DFT results

cubic GaRh2Mn in No. 225 was studied in SevenNet-0 (machine-learned potential) (remark: without LO-TO splitting), where its top optical phonon equals 215 cm-1. Within HSE06, cubic Cu3HfS4 in No. 215 (remark: without LO-TO splitting) is found to have a top optical phonon of 390 cm-1. monoclinic HgCd2STe2 in No. 8 was studied in PET-OMAD-S (machine-learned potential) (remark: without LO-TO splitting), where its top optical phonon equals 256 cm-1. Within r²SCAN, rhombohedral zinc metastannate (ZnSnO3) in No. 155 (remark: without LO-TO splitting) is found to have a top optical phonon of 675 cm-1. Sc2Ni2Zn in Immm was studied in MACE-MPA-0 (machine-learned potential) (remark: without LO-TO splitting), where its top optical phonon equals 243 cm-1. Within r²SCAN, monoclinic Sn2KCsO3 in No. 5 (with the lattice vectors of CsKPb2O3) (remark: without LO-TO splitting) is found to have a top optical phonon of 665 cm-1. Within PBEsol, C49 titanium disilicide (under uniaxial strain of +1.5% in the [001] direction) (remark: without LO-TO splitting) is found to have a top optical phonon of 455 cm-1. Within PBEsol, tetragonal IrAsO4 in No. 109 (remark: without LO-TO splitting) is found to have a top optical phonon of 785 cm-1. tetragonal NiNb2 in No. 140 (biaxial ε_∥ = +2.4%, (100) plane) was studied in HSE06 (remark: without LO-TO splitting), where its top optical phonon equals 304 cm-1. tetragonal AgSrSi3 in No. 107 (biaxial ε_∥ = -1.2%, (110) plane) was studied in r²SCAN (remark: without LO-TO splitting), where its top optical phonon equals 362 cm-1. monoclinic Mo2WS2Se4 in No. 8 (under uniaxial strain of -1.2% in the [010] direction) was studied in GFN1-xTB (tight binding) (remark: without LO-TO splitting), where its top optical phonon equals 381 cm-1. Within PBEsol, trigonal Al10MoW in No. 149 (remark: without LO-TO splitting) is found to have a top optical phonon of 410 cm-1. Within optB86b-vdW, CsCl-type CuTi (remark: without LO-TO splitting) is found to have a top optical phonon of 205 cm-1. Within PET-MAD-S 1.6+D3(BJ) (machine-learned potential), monoclinic AuPS2 in No. 6 (biaxial ε_∥ = +1%, (100) plane) (remark: without LO-TO splitting) is found to have a top optical phonon of 556 cm-1. Within SevenNet-l3i5 (machine-learned potential), orthorhombic NbTa2Li3O9 in No. 65 (remark: without LO-TO splitting) is found to have a top optical phonon of 937 cm-1. Within PBEsol, tetragonal Cu2SrO2 in No. 141 (remark: without LO-TO splitting) is found to have a top optical phonon of 612 cm-1. rhombohedral Cd5S2Se2Te in No. 160 was studied in Stillinger-Weber (force field) (remark: without LO-TO splitting), where its top optical phonon equals 356 cm-1. KScHf2O6 in Imm2 was studied in SevenNet-0 (machine-learned potential) (remark: without LO-TO splitting), where its top optical phonon equals 778 cm-1. orthorhombic PbSrAs in No. 63 was studied in PET-OMat-S (machine-learned potential) (remark: without LO-TO splitting), where its top optical phonon equals 153 cm-1. C5N4 in R3c (at 0.5 GPa) was studied in MACE-MPA-0+D3(BJ) (machine-learned potential) (remark: without LO-TO splitting), where its top optical phonon equals 2289 cm-1. monoclinic ZrHfS4 in No. 10 was studied in rVV10 (remark: without LO-TO splitting), where its top optical phonon equals 325 cm-1. cubic ZnCo2V in No. 225 was studied in r²SCAN (remark: without LO-TO splitting), where its top optical phonon equals 259 cm-1. Within HSE06, monoclinic calcium metaniobate (CaNb2O6) in No. 12 (remark: without LO-TO splitting) is found to have a top optical phonon of 887 cm-1. In experiments on CaNb2O6 (Pbcn), the highest zone-centre phonon is 904 cm⁻¹ (powder, FT-Raman at room temperature). fct iron platinum (under uniaxial strain of +2% in the [100] direction) was studied in PET-OMat-S (machine-learned potential) (remark: without LO-TO splitting), where its top optical phonon equals 217 cm-1.